CsFeCl3·2H2O (Pcca): theory against experiment

Volume. In the lab it is 16.76 Å³/atom (diffraction). Calculations give 16.88 Å³/atom with r²SCAN+U.